Calculated properties

crystal; space group; system; functional; remark; result; expt.
α-rhombohedral B; -; -; r2SCAN; -; "elastic stiffness constant C33 629.5 GPa; elastic stiffness constant C44 221.4 GPa; Voigt-Reuss-Hill Poisson ratio ν_VRH 0.132; speed of sound (longitudinal, polycrystalline) 14.11 km s⁻¹; shear sound speed (polycrystalline) 9.189 km s⁻¹; elastic Debye temperature θD 1551 K"; B (phase not stated): Poisson's ratio = 0.2, longitudinal speed of sound = 14.2 km/s (ceramic, ultrasonic velocity), transverse speed of sound = 9 km/s, Debye temperature = 1250 K (approximate value)
Mg2HfO4 (magnesium hafnium oxide); Fd-3m; under 8 GPa pressure; PET-MAD-S 1.6 (machine-learned potential); -; "average κL at 300 K 21.40 W/mK; isotropic average of the lattice thermal conductivity tensor at 300 K in the absence of isotopic disorder 21.83 W/mK"; -
Sc3Si5 (scandium silicide); P-62m; -; PBEsol; without LO-TO splitting; highest optical phonon frequency at Γ 427 cm⁻¹; -
SrZn5 intermetallic; P6/mmm; -; HSE06; without LO-TO splitting; highest optical phonon frequency at Γ 201 cm⁻¹; -
TiCuAl4 intermetallic; P3m1; -; PET-OMAD-S (machine-learned potential); -; "elastic stiffness constant C44 39.36 GPa; Voigt-Reuss-Hill Poisson ratio ν_VRH 0.318; speed of sound (longitudinal, polycrystalline) 5.897 km s⁻¹; shear sound speed (polycrystalline) 3.047 km s⁻¹; elastic Debye temperature θD 409.5 K"; -
Li2InAlSeS3; P1; under biaxial strain of -1.6% in the (001) plane; PET-MAD-S 1.6 (machine-learned potential); -; lowest optical phonon frequency at Γ (imaginary shown as negative) 90.92 cm⁻¹; -
ZnInGaS4 (zinc indium gallium sulfide); I-4; same cell size and shape as ZnInGaSe4; r2SCAN; -; "lowest optical phonon frequency at Γ (imaginary shown as negative) 91.35 cm⁻¹; average high-frequency dielectric constant 5.319; long-wavelength index of refraction (isotropic average) 2.306"; -
SO2; P21; under 1.5 GPa pressure; vdW-DF-C09; without LO-TO splitting; highest optical phonon frequency at Γ 1166 cm⁻¹; SO2 (Aea2) at ambient pressure: highest zone-centre phonon = 1322 cm⁻¹ (infrared absorption)
KAlO2; P63/mmc; -; r2SCAN+D3(BJ)-ATM; -; calculated minimum vertical band gap 5.490 eV; -
BaAuSi3 (barium gold silicide); I4mm; -; LDA; -; V/N 19.7 Å³ per atom; -
CeNiGe3 (cerium nickel germanide); Fmm2; -; MACE-MPA-0 (machine-learned potential); -; highest Γ-point phonon frequency of the simulation cell 269.3 cm⁻¹; -
KMgN3O6; R3; -; SevenNet-0 (machine-learned potential); -; ΔHf -0.93 eV per atom; -